DFT results

Q: What does spline MEAM (force field) give for the (3 1 1) bcc tungsten surface (6.7 Å film)?
A: The surface energy σ is 3.57 J/m².
Measurements on W (Im-3m) find a mean surface energy of 2.9 J/m² (crystal-vapor).

Task: estimate the r2SCAN+D3(BJ) result for a (1 0 0)-oriented surface of stishovite (silica) [P42/mnm, No. 136] (6.4 Å film).
Answer: electron affinity 3.88 eV
Measurements on SiO2 (amorphous) find an electron affinity of 0.9 eV (298 K).

Q: What does HSE06 give for the (1 1 0) zincblende SiGe surface (4.0 Å film, hydrogen-capped)?
A: The electron affinity is 2.59 eV.

Task: estimate the SevenNet-0 (machine-learned potential) result for a neutral vacancy on the Ge sublattice (site 1 of 4) in Ge2SiN4 [Pm, No. 6] (42-atom cell, from the pure elements).
Answer: formation energy E_f 8.51 eV

Task: estimate the PBEsol+D3 result for an Al dopant on a Mg site (site 2 of 3) in MgZnO2 [P3m1, No. 156] (11.1% Al).
Answer: calculated widest band gap in the vicinity of the Fermi level 1.245 eV and calculated HOMO-LUMO energy gap ΔE_HL 0.000 eV
Measurements on Mg0.5Zn0.5O (alloy) find a band gap of 4.5 eV (film).

Task: estimate the PBE result for the (1 0 0) In3AsSb2 surface [I-4m2, No. 119] (6.9 Å film).
Answer: calculated VBM–CBM gap 0.31 eV

Task: estimate the WC result for the (1 1 0) fcc calcium surface [Fm-3m, No. 225] (17.4 Å film).
Answer: average DOS within approximately ±0.2 eV of the Fermi level 1.368 states/eV per atom

Task: estimate the WC result for the (1 1 1) Cu3Au-type PtCu3 surface (10.8 Å film) (remark: doubtful: it includes the strain energy of another functional's geometry).
Answer: surface energy σ 1.79 J/m²

Q: What does SevenNet-l3i5 (machine-learned potential) give for an O dopant on a C site (site 1 of 5) in Hf3Ta3BC5 [P1, No. 1] (1 in 15)?
A: The substitutional energy is -2.05 eV.

Task: estimate the PBEsol result for the (11-20) zinc germanium nitride surface [R3m, No. 160] (9.6 Å film).
Answer: electron affinity 5.03 eV

Task: estimate the rSCAN result for a sheet of YCl.
Answer: work function φ 4.68 eV

Q: What does r2SCAN give for an ultrathin sheet of HfSn3Te8?
A: The average DOS within approximately ±0.4 eV of the Fermi level is 0.399 states/eV per atom.

Task: estimate the PBEsol result for potassium aluminum molybdate [P-3m1, No. 164].
Answer: calculated VBM–CBM gap 3.98 eV

Task: estimate the PBEsol result for the (0 0 1) theta-alumina surface [C2/m, No. 12] (10.9 Å film).
Answer: surface energy σ 1.65 J/m²
As measured, Al2O3 (phase not stated) has a mean surface energy of 0.905 J/m² (face).

Q: What does LDA give for the (11-20) InGaNAs surface [P3m1, No. 156] (7.1 Å film)?
A: The average nearest-neighbor distance is 2.131 Å, the slab thickness between the outermost nuclei is 6.716 Å and the minimum nearest-neighbour distance is 1.885 Å.

Q: What does PBE give for a neutral vacancy on the Ni sublattice in V2CoNiSi2 [R3m, No. 160] (24-atom cell)?
A: The net spin magnetic moment per cell is 0.004 μB and the largest single-site spin moment (m_max) is 0.003 μB.

Q: What does PET-OMat-S (machine-learned potential) give for Zn4S3Te [P3m1, No. 156]?
A: The volume per atom is 22.4 Å3/atom.

Q: What does MACE-MPA-0 (machine-learned potential) give for cubic perovskite calcium stannate?
A: The longitudinal sound velocity v_l (polycrystalline) is 7.148 km s⁻¹, the v_t (polycrystal) is 4.035 km s⁻¹ and the Θ_D (elastic) is 561.8 K.
In experiments on CaSnO3 (orthorhombic, Pnma), the longitudinal speed of sound is 6.97 km/s (polycrystal). In experiments on CaSnO3 (perovskite structure, Pnma), the transverse speed of sound is 3.87 km/s (polycrystal).

Task: estimate the LDA result for a neutral Sc vacancy (site 2 of 2) in ScInN2 [P-1] (24-atom cell, from the pure elements) (remark: doubtful: it includes the strain energy of another functional's geometry).
Answer: formation energy E_f 9.60 eV

Q: What does PBEsol give for a neutral Li-on-P antisite defect in Li2Fe2PAs [P4mm, No. 99] (24-atom cell)?
A: The average DOS within approximately ±0.4 eV of the Fermi level is 0.527 states/eV per atom, the spin polarisation near the Fermi level is -28.58 %, the net spin magnetic moment per cell is 5.994 μB and the largest single-site spin moment (m_max) is 1.753 μB.

Task: estimate the MACE-MPA-0 (machine-learned potential) result for cadmium metastannate [R32, No. 155].
Answer: C44 45.90 GPa, ν (Hill average) 0.346, longitudinal sound velocity v_l (polycrystalline) 5.388 km s⁻¹, v_t (polycrystal) 2.611 km s⁻¹ and Θ_D (elastic) 368.1 K
In the lab, CdSnO3 (perovskite structure, Pnma) shows a longitudinal speed of sound of 6.33 km/s (polycrystal) and a transverse speed of sound of 3.38 km/s (polycrystal).

Q: What does PBEsol give for a neutral Ga self-interstitial in Ga2Al3AsSb4 [Cm, No. 8] (30-atom cell)?
A: The maximum host-atom displacement is 0.128 Å.

Task: estimate the SCAN result for silicon carbide [Iba2, No. 45] (remark: doubtful: it includes the strain energy of another functional's geometry).
Answer: formation enthalpy 0.43 eV per atom
In the lab, SiC (phase not stated) shows a formation enthalpy of -67 kJ/mol (298 K).

Task: estimate the PBE+D3(BJ) result for the (1 0 0) β-lithium sulfate surface [P21/c, No. 14] (8.1 Å film).
Answer: surface energy σ 0.49 J/m²

Task: estimate the PBEsol result for a neutral vacancy on the Be sublattice (site 1 of 5) in Be5CdO6 [Cm, No. 8] (36-atom cell, from the pure elements) (remark: doubtful: it includes the strain energy of another functional's geometry).
Answer: formation energy E_f 8.27 eV

Q: What does HSE06@PBE give for the (10-10) surface of wurtzite CdS [P63mc] (10.9 Å film)?
A: The ionization energy is 6.62 eV.
Experiment gives CdS (P63mc) an ionisation energy of 7.26 eV (photoemission).

Q: What does PBE give for a Pd dopant on an Ir site in Ba2CaIrO6 [Fm-3m, No. 225] (1 in 4) (remark: not the ground state)?
A: The spin polarisation near the Fermi level is 25.71 %.

Q: What does MACE-MPA-0 (machine-learned potential) give for Nb2CN [P4/mmm, No. 123]?
A: The ω_max(Γ) of the simulation cell is 529.8 cm^-1.

Q: What does r2SCAN give for a neutral interstitial C atom in delta-hafnium nitride (32-atom cell)?
A: The maximum host-atom displacement is 1.389 Å.

Q: What does r2SCAN give for lanthanum hexaboride [Pm-3m, No. 221] (remark: doubtful: it includes the strain energy of another functional's geometry)?
A: The formation enthalpy is -0.62 eV per atom.
Experimentally, it has a formation enthalpy of -400.4 kJ/mol (298 K, solution calorimetry in Pt).

Task: estimate the revTPSS result for a sheet of Sn4Se3S5 (remark: doubtful).
Answer: ionization energy 6.38 eV

Q: What does PBEsol give for a (10-10) film of PtSn (about 7 Å thick, with Ge for the outermost Sn) (remark: doubtful)?
A: The work function φ is 4.61 eV.